First-principles data

Compound; Space group; System; Method; Remark; V/N [Å³ per atom]; expt.
tetragonal CuHfSiP; P4/nmm; -; DFT (PBEsol); -; 14.6; -
tetragonal magnesium telluride; P4_2/mnm; at 1 GPa; DFT (r2SCAN); -; 34.2; MgTe (P63mc) at ambient pressure: volume 32.42 Å³/atom (diffraction)
cubic RuMn3; Pm-3m; -; DFT (r2SCAN); doubtful: a missing or small moment may come from starting with too little spin, or none; 11.3; -
monoclinic SnGe; C2/m; at 6 GPa; PET-OMat-S (machine-learned potential); -; 27.0; -
rhombohedral AgLi3Cl4; R3m; +2% biaxial strain in the (0001) plane; DFT (PBEsol); -; 21.9; -
monoclinic Ga4Ni4YLaMg2; C2/m; -; DFT (PBEsol); -; 16.9; -
TaW2B6; R-3m; -1% uniaxial strain along [11-20]; PET-OMAD-S (machine-learned potential); -; 8.8; -
alpha-lithia; -; -; DFT (PBEsol); -; 8.0; volume 8.19 Å³/atom (diffraction)